Simulation summary

DD-r2SCANH with spin-orbit coupling predicts that Rb2 S4 Se1 Th1 Zn2 [Cmcm] has a calculated electronic band gap of 2.84 eV.
an optimally tuned hybrid with spin-orbit coupling predicts that N8 Na8 Sr1 W2 Zn1 [C2] has a calculated electronic band gap of 3.21 eV.
DD-r2SCANH with spin-orbit coupling gives delafossite CuRhO<sub>2</sub> a calculated electronic band gap of 1.89 eV. In experiments on CuRhO2 (R-3m), the band gap is 1.9 eV (3-layer polytype, powder, absorption edge in diffuse reflectance).
HSE06 predicts that Ag2 Al1 O12 Sc1 Si4 [C2] has a calculated electronic band gap of 4.70 eV.
r2SCAN+rVV10 gives spinel Y<sub>2</sub>MgTe<sub>4</sub> a calculated electronic band gap of 1.00 eV.
HSE06 gives B2 O13 Sn5 [P2] a calculated electronic band gap of 3.14 eV.
r2SCAN+rVV10 gives Na11CuSi12O12N12 [P1] a calculated electronic band gap of 2.65 eV.
r2SCAN+rVV10 gives Bi1 Er1 S3 [Pnma] (remark: 4f levels left out) a calculated electronic band gap of 2.26 eV.
HSE06+D3 predicts that Bi<sub>2</sub>S<sub>3</sub> (bismuth(III) sulfide) [R-3m] has a calculated electronic band gap of 1.11 eV. Experiment gives Bi2S3 (phase not stated) a band gap of 1.3 eV (direct, approximate).
HSE06 predicts that Ba2 Ga1 Nb1 O6 [Fm-3m] has a calculated electronic band gap of 4.81 eV.
HSE06 predicts that Gd1 O4 Rb2 Sc1 [Pnnm] has a calculated electronic band gap of 4.98 eV.
HSE06 gives Ga2 S5 Zn2 [C2] a calculated electronic band gap of 3.34 eV.
HSE06 predicts that Ba2 N6 O6 Sr2 W3 Zr1 [C2] has a calculated electronic band gap of 1.64 eV.
DD-r2SCANH with spin-orbit coupling gives In1 Mo1 Nb1 O7 [P2<sub>1</sub>/m] a calculated electronic band gap of 3.80 eV.
DD-r2SCANH with spin-orbit coupling gives Ga3AlN4 [Pmn21] a calculated electronic band gap of 4.44 eV. In experiments on Ga3AlN4 (alloy, P63mc), the band gap is 3.95 eV (film, 106 nm, 300 K, spectroscopic ellipsometry).
HSE06 predicts that C3 Li4 N2 [P4/mmm] has a calculated electronic band gap of 5.02 eV.